Calculated properties

Compound; Symmetry; System; Method; Computed widest gap near the Fermi level [eV]; Computed gap between filled and empty levels [eV]; lab value
MgZnGa₄O₈; R3m; neutral gallium-on-magnesium antisite, 56 atoms per supercell; HSE06 hybrid DFT; 3.775; 0.000; undoped MgZnGa4O8 (alloy, Fd-3m): band gap 4.75 eV (optical absorption)